At the PBEsol, at 300 K with vibrations level, Mn5O8 [C2/m] shows an atomic volume at 300 K with phonon contributions (PBEsol) of 10.04 Å^3/atom. As measured, Mn5O8 (C2/m) has a volume of 10.42 Å³/atom (diffraction).
According to PBEsol, at 300 K with vibrations, Nd2NiMnO6 [P2_1/c] has an atomic volume at 300 K with phonon contributions (PBEsol) of 11.23 Å^3/atom.